Computed values

rock-salt calcium monoselenide (Fm-3m), substitutional tellurium impurity at the selenium site, 1 in 16 by r2SCAN meta-GGA => lattice parameter a 5.974 Å, mean distance between the dopant and its 6 nearest neighbours 3.072 Å, change in average atomic volume 1.551 %
ordered Sn0.5Ge0.5SSe (Pm) by revPBE+D3(BJ) => electron effective mass 0.42 m₀
Ga2B4GeP5 (P3m1), far pair by GGA-PBEsol => lattice parameter a 6.730 Å, lattice constant c 8.710 Å, minimum Ge–Ge separation 4.604 Å
lutetium(III) nitride (LuN) (Fm-3m), (001) face, 11.9 Å film by r2SCAN+rVV10 => IP 3.56 eV
CuAlCr4S8 (F-43m) by GGA-PBE => lattice parameter a 9.969 Å; vs measured: a = 9.941 Å (300 K, synchrotron powder XRD)
LaCoO3 (R-3c), (11-20) surface, 5.4 Å film by PET-MAD-S 1.6 (machine-learned potential) => γ_surf 1.42 J m⁻²
Ge6S2SeTe3 (P1), neutral germanium antisite on the sulfur site (site 1 of 2), 24-atom cell by GGA-PBEsol => mean radial displacement of the defect's first coordination shell (positive outward) -0.013 Å, max. displacement of host atoms 0.104 Å
dirubidium sulfide (Rb2S) (Pnma) by HSE06@PBE => calculated largest eigenvalue gap in the neighborhood of the Fermi level 3.112 eV, calculated ε(lowest unoccupied) − ε(highest occupied) 3.112 eV
AlInB2N4 (Cm) by DFT-LDA (remark: doubtful: the cell and its end members may not have kept one structure) => enthalpy of mixing ΔH_mix from the Cm end members AlBN2 and InBN2 29.77 meV atom⁻¹
In2Al3Ga3N2As6 (C2) by PET-OMAD-S (machine-learned potential) => Hill-averaged shear modulus GH 38.80 GPa, aggregate Young's modulus Y (VRH) 99.52 GPa, highest zone-center phonon frequency of the computed cell 626.7 1/cm, enthalpy of mixing ΔH_mix from the Pmm2 end members InGa3NAs3 and InAl3NAs3 1.832 meV atom⁻¹
HfTaSe4, atomically thin sheet by PET-OMat-S (machine-learned potential) => in-plane ⟨Y2D⟩ 72.39 N/m
HfZrS4 (P2/m), Bi substituting for Hf, 1 in 4 by PBE+D3(BJ) => energy of substitution 4.82 eV
wurtzite AlSb (P63mc), (11-20) surface, 6.5 Å film by PBEsol+D3(BJ) => E_vac − E_CBM 4.60 eV; vs measured: AlSb (zincblende, F-43m): electron affinity 3.65 eV
RuCoNi2Si8 (P2/m) by rSCAN => density of electronic states g(E) within roughly 0.4 eV on either side of the Fermi level 0.240 states/eV per atom
P-aurous bromide, atomically thin sheet, 3 layers by PBE+D3 => E_vac − E_CBM 3.28 eV
rock-salt strontium monoxide (Fm-3m), (110) face, 5.4 Å film by DFT-LDA => E_vac − E_CBM 2.09 eV; vs measured: SrO (Fm-3m): electron affinity 1 eV
TaSiC2 (P3m1), neutral carbon vacancy (site 4 of 6), 36-atom cell by DFT-LDA => density of electronic states g(E) within roughly 0.4 eV on either side of the Fermi level 0.319 states/eV per atom
Li2AgSb (Cmcm), (100) surface, 4.0 Å film by GGA-PBE => E_vac − E_CBM 2.77 eV
AlBNP (P3m1), (11-20) face, 4.8 Å film by rev-vdW-DF2 (remark: doubtful: it includes the strain energy of another functional's geometry) => γ_surf 1.60 J m⁻²
CuAu-ordered AlGaN2 (P-4m2), Ge substituting for N, 1 in 16 by DFT-LDA => lattice parameter a 3.170 Å, lattice constant c 4.481 Å, mean distance between the dopant and its 4 nearest neighbours 2.258 Å, change in average atomic volume 5.319 %
K2Sn2AsSb (P3m1) by GGA-PBE => bulk modulus B 22 GPa
AgTlTe (Pnma), (010) face, 9.7 Å film by HSE06@PBE => calculated Eg (direct) 1.566 eV
platinum disulphide (PtS2) (Pa-3), (111) face, 10.1 Å film by GGA-PBE => E_vac − E_CBM 5.93 eV
Si2CGe (Pmn21), (100) face, 5.2 Å film by WC => density of electronic states g(E) within roughly 0.2 eV on either side of the Fermi level 0.452 states/eV per atom
PtNiSi2 (Pmn21) by GGA-PBE => density of electronic states g(E) within roughly 0.2 eV on either side of the Fermi level 0.282 states/eV per atom
SnGeO4 (P21/c) by GGA-PBE => lattice parameter a 5.537 Å, length of lattice vector b 4.694 Å, lattice constant c 5.553 Å, density 6.355 g cm⁻³, average nearest-neighbor distance 1.934 Å, conventional-cell β 112.4 deg
CoCu2 (I4/mmm) by r2SCAN meta-GGA (remark: doubtful: it includes the strain energy of another functional's geometry) => ΔEf 0.12 eV per atom
Ba3SrIn4O10 (P1) by GGA-PBE (remark: doubtful) => hole eff. mass (directional harmonic avg.) 0.774 m₀
Pt2Pd3 (Immm), (001) surface, 20.9 Å film by MACE-MPA-0 (machine-learned potential) => γ_surf 1.76 J m⁻²
cubic dimagnesium stannide, (111) face, 3.9 Å film by r2SCAN+rVV10 => IP 3.77 eV
Cu3Al2 (C2/m), (001) face, 4.2 Å film by PBE+D3(BJ) (remark: doubtful: it includes the strain energy of another functional's geometry) => γ_surf 2.08 J m⁻²
ordered Cd0.25Zn0.75S0.75Se0.25 (Cm), substitutional phosphorus impurity at the sulfur site (site 2 of 6), 8.33% P by GGA-PBEsol => lattice parameter a 25.96 Å, length of lattice vector b 3.885 Å, lattice constant c 6.777 Å, mean distance between the dopant and its 4 nearest neighbours 2.379 Å, change in average atomic volume 0.040 %